Calculated properties

With LAK, we obtain for Hg2MgTe3 (P-3m1) an electronic density of states near the Fermi level (within about 0.2 eV) of 0.638 states/eV per atom.
With DFT-PBEsol, we obtain for bcc elemental lithium an electronic density of states near the Fermi level (within about 0.2 eV) of 0.484 states/eV per atom, an avg. Fermi velocity v_F of 8.314 10⁵ m/s, a Voigt–Reuss–Hill shear modulus of 4.17 GPa, a Young's modulus E in the Hill approximation of 11.34 GPa, a C11 of 14.40 GPa and a C12 of 12.97 GPa. When it is measured, the shear modulus is 4.24 GPa (bcc, 298 K), the Young's modulus is 11.47 GPa, the C11 is 13.42 GPa (bcc, single crystal, 298 K) and the C12 is 11.4 GPa (single crystal, 298 K, adiabatic).
With DFT-HSE06, we obtain for HgSiSe (P3m1, No. 156) (at 2 GPa) an electronic density of states near the Fermi level (within about 0.2 eV) of 0.242 states/eV per atom and an avg. Fermi velocity v_F of 9.876 10⁵ m/s.
Calculations on SnCdPbTe3 (P3m1, No. 156) with MS1 yield an electronic density of states near the Fermi level (within about 0.2 eV) of 0.066 states/eV per atom.
With DFT-PBEsol, we obtain for Ti3Co7 (C2/m) (at 10 GPa) an electronic density of states near the Fermi level (within about 0.2 eV) of 1.029 states/eV per atom.
Calculations on Pb2Si3C2Ge3 (R3m, No. 160) (on the lattice of Hf2Si3C2Ge3) with DFT-r2SCAN yield an electronic density of states near the Fermi level (within about 0.2 eV) of 0.209 states/eV per atom.
With OFR2, we obtain for Pd3Y2In (P4/mmm, No. 123) (remark: doubtful: the k-mesh, or the interpolation on it, may be too coarse) an electronic density of states near the Fermi level (within about 0.2 eV) of 0.524 states/eV per atom.
With DFT-r2SCAN, we obtain for BiCoLa2Ca (Imma, No. 74) (-1% biaxial strain in the (001) plane) an electronic density of states near the Fermi level (within about 0.2 eV) of 0.579 states/eV per atom, a strain-induced change in total energy of 1.949 meV atom⁻¹ and a mean in-plane normal stress in the tension-positive convention of -1.068 GPa.
With DFT-PBEsol, we obtain for AgTeS2 (Pmn21, No. 31) (remark: doubtful: the average over energy may be far from the value at the Fermi level itself, and can even change the other way) an electronic density of states near the Fermi level (within about 0.2 eV) of 0.241 states/eV per atom.
With DFT (LDA), we obtain for Ti3ZrSi3Ge (Pm, No. 6) an electronic density of states near the Fermi level (within about 0.2 eV) of 0.393 states/eV per atom.
With mBEEF, we obtain for WVGe (P4/nmm, No. 129) an electronic density of states near the Fermi level (within about 0.2 eV) of 0.737 states/eV per atom.
With DFT-HSE06, we obtain for NiNb3W2 (Pmmm, No. 47) (on the lattice of W2Mo3Ni) an electronic density of states near the Fermi level (within about 0.2 eV) of 0.713 states/eV per atom.
With WC, we obtain for WC-type ruthenium monoboride an electronic density of states near the Fermi level (within about 0.2 eV) of 0.279 states/eV per atom and an avg. Fermi velocity v_F of 6.552 10⁵ m/s.
Calculations on CrAsSiO (Pmma, No. 51) with DFT-r2SCAN yield an electronic density of states near the Fermi level (within about 0.2 eV) of 0.394 states/eV per atom, an electron spin polarization in an energy window around E_F of 9.36 % and a largest atomic spin magnetic moment of 2.955 Bohr magnetons.
With vdW-DF-cx, we obtain for CuMn4Hf5 (P4/mmm, No. 123) an electronic density of states near the Fermi level (within about 0.2 eV) of 1.094 states/eV per atom, an electron spin polarization in an energy window around E_F of -37.75 % and a largest atomic spin magnetic moment of 1.894 Bohr magnetons.
With DFT-PBEsol, we obtain for PdZr3Hf3Sb2 (P-62m, No. 189) (+4.5% biaxial strain in the (0001) plane) an electronic density of states near the Fermi level (within about 0.2 eV) of 0.592 states/eV per atom, a strain-induced change in total energy of 57.94 meV atom⁻¹ and a mean in-plane normal stress in the tension-positive convention of 9.288 GPa.
With rev-vdW-DF2, we obtain for ordered Au2Te0.5Se2.5 (I4/m, No. 87) an electronic density of states near the Fermi level (within about 0.2 eV) of 0.426 states/eV per atom.
With DFT (LDA), we obtain for face-centered cubic titanium an electronic density of states near the Fermi level (within about 0.2 eV) of 1.577 states/eV per atom, an avg. Fermi velocity v_F of 3.791 10⁵ m/s, a Voigt–Reuss–Hill shear modulus of 33.43 GPa, a Young's modulus E in the Hill approximation of 92.01 GPa, a C11 of 143.1 GPa and a C12 of 114.2 GPa. Experiment gives Ti (P63/mmc) a shear modulus of 43.4 GPa (single crystal, Hill average of measured single-crystal constants). Experiment gives Ti (hcp, P63/mmc) a Young's modulus of 120 GPa.
Calculations on AlIn3N2As2 (Cm, No. 8) with r2SCAN-L yield an electronic density of states near the Fermi level (within about 0.2 eV) of 0.130 states/eV per atom.
Calculations on Al3As2Sb (P-3m1) with DFT-HSE06 yield an electronic density of states near the Fermi level (within about 0.2 eV) of 0.246 states/eV per atom.
With DFT-r2SCAN, we obtain for Fe2Y4Cd3 (P2/m, No. 10) (on the lattice of Mg3Y4Fe2) an electronic density of states near the Fermi level (within about 0.2 eV) of 0.727 states/eV per atom, an electron spin polarization in an energy window around E_F of -10.30 %, a Voigt–Reuss–Hill shear modulus of 23.08 GPa, a Young's modulus E in the Hill approximation of 58.89 GPa, a largest atomic spin magnetic moment of 2.397 Bohr magnetons and a VRH Poisson's ratio of 0.276.
Calculations on Zr2VAu (P4/mmm) with DFT-PBEsol yield an electronic density of states near the Fermi level (within about 0.2 eV) of 1.152 states/eV per atom, an avg. Fermi velocity v_F of 2.942 10⁵ m/s, a Voigt–Reuss–Hill shear modulus of 33.33 GPa, a Young's modulus E in the Hill approximation of 92.62 GPa, a C11 of 170.7 GPa and a C12 of 133.7 GPa.
Calculations on Ni2Ti4Si3Ge (Amm2, No. 38) (on the lattice of Ti4Pd2Si3Ge) with DFT-HSE06 yield an electronic density of states near the Fermi level (within about 0.2 eV) of 0.329 states/eV per atom.
Calculations on CdY2Cu2 (P4/mbm) with DFT-HSE06 yield an electronic density of states near the Fermi level (within about 0.2 eV) of 0.735 states/eV per atom.
Calculations on Ag5ScMg4 (P4/mmm, No. 123) with r2SCAN+SOC yield an electronic density of states near the Fermi level (within about 0.2 eV) of 0.387 states/eV per atom.
With optPBE-vdW, we obtain for LaFe2Ge (P63/mmc) an electronic density of states near the Fermi level (within about 0.2 eV) of 0.694 states/eV per atom, an electron spin polarization in an energy window around E_F of 7.85 % and a largest atomic spin magnetic moment of 1.463 Bohr magnetons.
Calculations on AlFe2Ta (P4/mmm, No. 123) (on the lattice of VFe2Al) with DFT-HSE06 yield an electronic density of states near the Fermi level (within about 0.2 eV) of 0.122 states/eV per atom.
With DFT-HSE06, we obtain for MoHfCN (P3m1, No. 156) an electronic density of states near the Fermi level (within about 0.2 eV) of 0.225 states/eV per atom.
Calculations on delta-Al3Pd2 (+3.38% shear strain between [0001] and [11-20]) with revTPSS yield an electronic density of states near the Fermi level (within about 0.2 eV) of 0.240 states/eV per atom.
With WC, we obtain for NbWTiC3 (P3m1, No. 156) an electronic density of states near the Fermi level (within about 0.2 eV) of 0.378 states/eV per atom.
With DFT-PBEsol, we obtain for iridium monosilicide (P63/mmc, No. 194) an electronic density of states near the Fermi level (within about 0.2 eV) of 0.343 states/eV per atom, an avg. Fermi velocity v_F of 8.490 10⁵ m/s, a Voigt–Reuss–Hill shear modulus of 79.60 GPa, a Young's modulus E in the Hill approximation of 214.5 GPa, a C11 of 280.7 GPa and a C12 of 215.0 GPa.
With DFT-PBEsol, we obtain for Zr4RuSi4 (C2/m) (+2.4% shear strain between [010] and [001]) an electronic density of states near the Fermi level (within about 0.2 eV) of 0.482 states/eV per atom, a strain-induced change in total energy of 4.606 meV atom⁻¹ and a shear stress of 3.655 GPa.